Computed values

SnTaSi (P3₂12) was studied in PET-OMat-S (machine-learned potential) (remark: without LO-TO splitting), where its top zone-centre optical mode equals 311 cm^-1. Within PET-OMAD-S (machine-learned potential), TiCuKN₂ (P4̄m2) (-0.5% biaxial strain in the (001) plane) (remark: without LO-TO splitting) is found to have a top zone-centre optical mode of 547 cm^-1. Within SevenNet-l3i5 (machine-learned potential), MoPt2Ni3Si6 (P4mm) (remark: without LO-TO splitting) is found to have a top zone-centre optical mode of 445 cm^-1. hexagonal close-packed rhodium (at 1.5 GPa) was studied in GGA-PBEsol (remark: without LO-TO splitting), where its top zone-centre optical mode equals 258 cm^-1. BeMgO₂ (P3m1) (+0.5% uniaxial strain along [1-100]) was studied in GGA-PBEsol (remark: without LO-TO splitting), where its top zone-centre optical mode equals 842 cm^-1. ordered Si₀.₅Sn₀.₅ (R3̄m) was studied in GGA-PBE (remark: without LO-TO splitting), where its top zone-centre optical mode equals 433 cm^-1. Li2CuSb (F-43m) was studied in revPBE (remark: without LO-TO splitting), where its top zone-centre optical mode equals 343 cm^-1. Within MACE-MPA-0 (machine-learned potential), ordered Ge₀.₅Si₂Sn₀.₅C₂ (P3m1) (remark: doubtful: it relaxed to a cell whose proportions differ from the given one's by over 8%; without LO-TO splitting) is found to have a top zone-centre optical mode of 802 cm^-1. Within revPBE, hcp Ni (P63/mmc) (remark: without LO-TO splitting) is found to have a top zone-centre optical mode of 266 cm^-1. GaAl3Sb2As2 (Pm) (-1% uniaxial strain along [010]) was studied in PET-OMat-S (machine-learned potential) (remark: without LO-TO splitting), where its top zone-centre optical mode equals 338 cm^-1. Within GGA-PBE, ScYbSi₂ (Amm2) (remark: without LO-TO splitting) is found to have a top zone-centre optical mode of 384 cm^-1. Within GGA-PBE, GeSi5 (I-4m2) (-2.25% biaxial strain in the (001) plane, other dimensions held) (remark: without LO-TO splitting) is found to have a top zone-centre optical mode of 511 cm^-1. Within GGA-PBEsol, CaPd2P2 (I4/mmm) (remark: without LO-TO splitting) is found to have a top zone-centre optical mode of 449 cm^-1. HfSi₃N₄ (P4/mmm) was studied in SevenNet-l3i5 (machine-learned potential) (remark: doubtful: it relaxed to a cell whose proportions differ from the given one's by over 8%; without LO-TO splitting), where its top zone-centre optical mode equals 993 cm^-1. Al₂Cu₂Ti₃ (I4mm) was studied in MACE-MPA-0 (machine-learned potential) (remark: without LO-TO splitting), where its top zone-centre optical mode equals 278 cm^-1. Ca₂F₃Cl (R3m) was studied in SevenNet-0 (machine-learned potential) (remark: without LO-TO splitting), where its top zone-centre optical mode equals 344 cm^-1. Within GGA-PBEsol, Pd₆ScNaO₈ (Pm3̄) (remark: without LO-TO splitting) is found to have a top zone-centre optical mode of 614 cm^-1. Within MACE-MPA-0 (machine-learned potential), ordered SrZr₀.₅Ti₀.₅O₃ (I4/m) (remark: without LO-TO splitting) is found to have a top zone-centre optical mode of 781 cm^-1. Within optB88-vdW, Cs2AuInBr6 (I4/mmm) (remark: without LO-TO splitting) is found to have a top zone-centre optical mode of 189 cm^-1. Within MACE-MPA-0 (machine-learned potential), InCuCo (P6₃/mmc) (remark: without LO-TO splitting) is found to have a top zone-centre optical mode of 218 cm^-1. Cu2NiAg (F-43m) was studied in DFT-LDA (remark: without LO-TO splitting), where its top zone-centre optical mode equals 244 cm^-1. InGaAl2N4 (P-4m2) was studied in DFT-LDA (remark: without LO-TO splitting), where its top zone-centre optical mode equals 775 cm^-1. BiLiTeO₆ (Imma) was studied in PET-MAD-S 1.6+D3(BJ) (machine-learned potential) (remark: without LO-TO splitting), where its top zone-centre optical mode equals 842 cm^-1. Within GGA-PBEsol, LiMg (Pm3̄m) (on the lattice of MgAu) (remark: without LO-TO splitting) is found to have a top zone-centre optical mode of 378 cm^-1. cotunnite hafnium oxide (Pnma) (-2% biaxial strain in the (010) plane) was studied in GGA-PBE (remark: without LO-TO splitting), where its top zone-centre optical mode equals 702 cm^-1. As measured, unstrained HfO2 (P21/c) has a highest zone-centre phonon of 773 cm⁻¹ (Raman scattering). Tl2CO3 (P63/mcm) was studied in MACE-MPA-0 (machine-learned potential) (remark: without LO-TO splitting), where its top zone-centre optical mode equals 1284 cm^-1. Within PET-OMAD-S (machine-learned potential), LiMg2Pt (Fm-3m) (+2% biaxial strain in the (111) plane) (remark: without LO-TO splitting) is found to have a top zone-centre optical mode of 369 cm^-1. Within PBE+D3(BJ), ordered InSe₀.₅S₀.₅ (P6̄m2) (+3% biaxial strain in the (0001) plane) (remark: without LO-TO splitting) is found to have a top zone-centre optical mode of 253 cm^-1. Within r2SCAN meta-GGA, HgY (Pm3̄m) (remark: without LO-TO splitting) is found to have a top zone-centre optical mode of 98 cm^-1. Within SevenNet-l3i5 (machine-learned potential), rock-salt niobium nitride (on the lattice of HfN) (remark: without LO-TO splitting) is found to have a top zone-centre optical mode of 358 cm^-1. Within GGA-PBEsol, sodium lutetium sulfide (R3̄m) (+4.5% uniaxial strain along [1-100]) (remark: without LO-TO splitting) is found to have a top zone-centre optical mode of 275 cm^-1. PbCaGe₂O₆ (P4/mmm) was studied in MACE-MPA-0 (machine-learned potential) (remark: without LO-TO splitting), where its top zone-centre optical mode equals 688 cm^-1.